DFT results

| Compound | Symmetry | System | Theory | Result | experiment |
|---|---|---|---|---|---|
| strontium iron oxide Sr2Fe3O5 | Cmmm | - | PBEsol+U | electronic DOS in a window of about ±0.2 eV centered on the Fermi energy 0.059 states/eV per atom; spin polarization ratio near the Fermi energy 63.26 %; maximum site-projected spin moment 3.728 μB | - |
| tin lead telluride Sn5PbTe6 | P-31m | - | DFT-HSE06 | formation enthalpy -0.2 eV per atom | - |
| scandium ruthenium phosphide ScRu2P2 | I4/mmm | - | r²SCAN-L | formation enthalpy -0.9 eV per atom | - |
| TaTiSi2As2 | P4mm | - | r²SCAN+SOC | average volume per atom 16 Å3/atom | - |
| thallium zinc fluoride Tl2ZnF4 | I4/mmm | - | DFT-r2SCAN | formation enthalpy -2.2 eV per atom | - |
| vanadium zirconium sulfide VZr2S6 | P-31m | - | BEEF-vdW | magnetization M 0.1 μB per atom | - |
| ordered Zr2.5Ti0.5Sn | I4/mmm | - | HISS | electronic DOS in a window of about ±0.4 eV centered on the Fermi energy 0.810 states/eV per atom; highest zone-center phonon frequency of the computed cell 199.4 cm⁻¹; alloy formation enthalpy from the Pm-3m parent compounds Ti3Sn and Zr3Sn 21.72 meV atom⁻¹ | - |
| wurtzite BAs | P63mc | at 16 GPa | DFT-r2SCAN | relative volume variation -8.882 % | - |
| W2Nb2Ge3Si5 | P4mm | - | r²SCAN+rVV10 | formation enthalpy -0.3 eV per atom | - |
| barium silver oxide Ba2AgO3 | Immm | - | MACE-MPA-0 (machine-learned potential) | lowest optical phonon frequency at Γ (imaginary shown as negative) 76.85 cm⁻¹ | - |
| AsGa2Al2N5 | R3m | - | SevenNet-l3i5 (machine-learned potential) | lowest optical phonon frequency at Γ (imaginary shown as negative) 44.00 cm⁻¹ | - |
| cadmium zinc selenide Cd2ZnSe3 | Cmc2_1 | - | r²SCAN+rVV10 | calculated E_gap 1.2 eV | Cd2ZnSe3 (alloy, P63mc): band gap = 1.99 eV (295 K, photoluminescence) |